First-principles data

PET-OMat-S (machine-learned potential) run on rock salt indium(III) nitride, P = 3 GPa finished: G_VRH = 95.52 GPa, Hill Young's modulus E_H = 240.8 GPa, relative enthalpy (H − H_wurtzite) = 162.7 meV per atom
r2SCAN run on trigonal ordered HfSSe₀.₅Te₀.₅ (space group P3m1), using the Mo₂S₂SeTe cell parameters finished: theoretical E_gap = 0.00 eV
MACE-MPA-0 (machine-learned potential) run on rhombohedral ordered MnHgS₁.₅Se₀.₅ (space group R3m) (remark: not the ground state) finished: formation energy = -0.33 eV atom⁻¹
PBEsol run on orthorhombic dicalcium ruthenate (space group Cmce), uniaxial [010] strain of +0.75% finished: atomic volume = 12.2 Å^3/atom [observed: unstrained Ca2RuO4 (Pbca): volume 12.69 Å³/atom (diffraction)]
r2SCAN run on ZnSiN2 (space group R3m) finished: CBM effective mass = 0.24 m_0
r2SCAN run on trigonal AlLuO₃ (space group P3m1) (remark: doubtful: it includes the strain energy of another functional's geometry) finished: formation energy = -3.28 eV atom⁻¹
HSEsol run on ideal beta-cristobalite germanium oxide (space group Fd3̄m), using the TiO₂ cell parameters finished: theoretical min. direct gap = 2.628 eV [observed: unstrained GeO2 (rutile, P42/mnm): band gap 4.68 eV (10 K, optical absorption)]
rigid-ion Morse (force field) run on tetragonal ordered Ca₀.₅Sr₀.₅TiO₃ (space group P4mm), (001) biaxial strain, ε = -1.5% (remark: doubtful) finished: strain energy per atom = 4.886 meV per atom, mean in-plane stress (negative in compression) = -4.569 GPa
PBEsol run on tetragonal Pb₂Hg₃S₅ (space group I4̄m2), -3% (001) biaxial strain, out-of-plane dimension fixed finished: average distance from each atom to its closest neighbor = 2.581 angstrom, minimum first-shell coordination distance d_min of Hg = 2.507 angstrom, first-shell Hg bond distance (max.) = 2.510 angstrom
PET-MAD-S 1.6 (machine-learned potential) run on orthorhombic ordered Ga₀.₆Al₀.₄Sb₀.₄As₀.₆ (space group Imm2) finished: G_VRH = 35.75 GPa, Hill Young's modulus E_H = 89.18 GPa, Hill-averaged Poisson ratio = 0.247, H_V (empirical estimate) = 5.398 GPa, v_L (polycrystal) = 4.698 km s⁻¹, S-wave velocity of the polycrystalline material = 2.722 km s⁻¹
PBE run on rhombohedral ScGa₂AlO₆ (space group R3) finished: atomic volume = 10.2 Å^3/atom
PBEsol run on tetragonal Pb₂TiTaO₆ (space group P4/mmm), uniaxial [110] strain of +0.8% (remark: doubtful) finished: magnetization M = 0.00 μ_B/atom
PBE run on CrNbN2 (space group P4/mmm) finished: atomic volume = 10.1 Å^3/atom
PET-MAD-S 1.6 (machine-learned potential) run on rock salt germanium carbide finished: G_VRH = 139.4 GPa, Hill Young's modulus E_H = 318.3 GPa, elastic tensor component C11 = 256.5 GPa, elastic tensor component C12 = 93.71 GPa, elastic tensor component C44 = 200.0 GPa
PBEsol run on tetragonal WRu (space group P4/mmm) finished: DOS within ~0.2 eV of E_F = 0.941 states/eV per atom, average band velocity magnitude at E_F = 6.281 10⁵ m/s
PBE run on orthorhombic CsPbSnF₅ (space group Fmmm) finished: volumetric mass density = 5.206 g/cm³, average distance from each atom to its closest neighbor = 2.366 angstrom, a-axis lattice constant = 10.08 angstrom, lattice parameter b = 10.19 angstrom, length of lattice vector c = 13.76 angstrom, average distance from the F site to the atoms in its nearest-neighbour shell = 2.415 angstrom
GFN1-xTB (tight binding) run on trigonal NbWS₃Se (space group P3m1), (0001) biaxial strain, ε = -2% finished: theoretical E_gap = 0.00 eV
r2SCAN run on orthorhombic Li₄BaMgSi₂ (space group Pmm2), (100) biaxial strain, ε = -2.4% finished: atomic volume = 20.3 Å^3/atom
r2SCAN run on cubic rubidium hexaiodotellurate, using the Cs₂TeI₆ cell parameters finished: average distance from each atom to its closest neighbor = 3.234 angstrom, mean distance d_avg of the 12 nearest atoms from the Rb site = 4.206 angstrom
PBEsol run on monoclinic ordered Y₃Sc₀.₅Al₀.₅N₄ (space group P2/m) finished: minimum first-shell coordination distance d_min of Sc = 2.280 angstrom, first-shell Sc bond distance (max.) = 2.314 angstrom
PBE run on monoclinic Hf₂S₃O (space group P2₁), (001) biaxial strain, ε = -2.4% finished: CBM effective mass = 0.86 m_0
LDA run on SrYGaO4 (space group I4mm), at 12 GPa (remark: doubtful: the k-points may have missed a band edge, or a crossing of bands) finished: harmonic mean of the directional hole effective masses = 1.789 m_0
AM05 run on rhombohedral Y₂ZnP₂Br₂ (space group R3m), using the Y₂CdP₂Br₂ cell parameters finished: theoretical min. direct gap = 0.278 eV
LDA run on CrPS4 (space group C2/m) (remark: doubtful) finished: harmonic mean of the directional hole effective masses = 1.031 m_0